Calculated properties

At the MACE-MPA-0 (machine-learned potential) level, tetragonal RuCoIrSi6 (space group No. 107) shows a V/N of 14.5 Å³/atom.

At the PBE+D3 level, hexagonal K2Hg2BiSb (space group No. 187) (pressure: 3 GPa) (remark: doubtful: it relaxed to a cell whose proportions differ from the given one's by over 8%) shows a V/N of 28.5 Å³/atom.

According to PBE+U, monoclinic Cu2ZnV3O8 (space group No. 12) has a V/N of 11.0 Å³/atom.

At the SevenNet-l3i5 (machine-learned potential) level, cubic TiGe (space group No. 216) shows a V/N of 25.8 Å³/atom.

At the PBE level, Cr8Fe3Ge3Si2 (space group Pm-3m) shows a V/N of 12.4 Å³/atom.

At the PBE level, YTiAl2O6 (space group I-42m) shows a V/N of 9.8 Å³/atom.

According to PBE, EuMnSb2 (space group I4/mmm) (remark: not the ground state) has a V/N of 25.7 Å³/atom.

According to PBE+D3(BJ), rhombohedral AsSbSTe2 (space group No. 160) (pressure: 3 GPa) has a V/N of 25.0 Å³/atom.

At the SCAN level, trigonal Ga2AlPAs2 (space group No. 156) shows a V/N of 21.9 Å³/atom.

According to rev-vdW-DF2, monoclinic SnMoTe4 (space group No. 10) has a V/N of 28.7 Å³/atom.

According to CHGNet 0.3.0 (machine-learned potential), Co3O4 (space group Fd-3m) has a V/N of 9.7 Å³/atom. Experiment gives it a volume of 9.43 Å³/atom (296 K, diffraction).

According to CHGNet 0.3.0 (machine-learned potential), monoclinic SnSi3Ge4 (space group No. 8) (Cm site ordering, fraction of unlike pairs = 38%) has a V/N of 23.8 Å³/atom.

According to PBEsol, Ge3Si3N8 (space group P-6) (+1% uniaxial strain along [0001]) has a V/N of 11.4 Å³/atom.

At the MACE-MPA-0 (machine-learned potential) level, tetragonal NiC3P4 (space group No. 121) shows a V/N of 11.4 Å³/atom.

According to PBE, NiAs-type CuSn (space group P63/mmc) has a V/N of 19.4 Å³/atom. In the lab, it shows a volume of 19.33 Å³/atom (diffraction).

According to PBE+U, EuZnSi2 (space group I41/amd) has a V/N of 19.8 Å³/atom.

At the PET-OMat-S (machine-learned potential) level, Nb2CN (space group P4/mmm) shows a V/N of 11.2 Å³/atom.

At the PBE level, trigonal HgAs2O6 (space group No. 162) (ε_biax = +1.5% in the (0001) plane) shows a V/N of 12.4 Å³/atom. In experiments on unstrained HgAs2O6 (P-31m), the volume is 11.28 Å³/atom (293 K, diffraction).

According to SCAN, wurtzite aluminium antimonide has a V/N of 29.4 Å³/atom. Experiment gives AlSb (F-43m) a volume of 28.86 Å³/atom (diffraction).

At the PBEsol level, rhombohedral Ta2MoCo9 (space group No. 160) shows a V/N of 11.4 Å³/atom.

At the MACE-MPA-0 (machine-learned potential) level, Ti5Al2C3 (space group R-3m) shows a V/N of 13.2 Å³/atom.

According to PET-OMat-S+D3(BJ) (machine-learned potential), trigonal CsK2ScV2O8 (space group No. 164) has a V/N of 16.3 Å³/atom.

At the PET-MAD-S 1.6 (machine-learned potential) level, trigonal TiMoCN (space group No. 156) shows a V/N of 10.3 Å³/atom.

According to SevenNet-l3i5 (machine-learned potential), Ba2SnTiO6 (space group Fm-3m) has a V/N of 13.9 Å³/atom.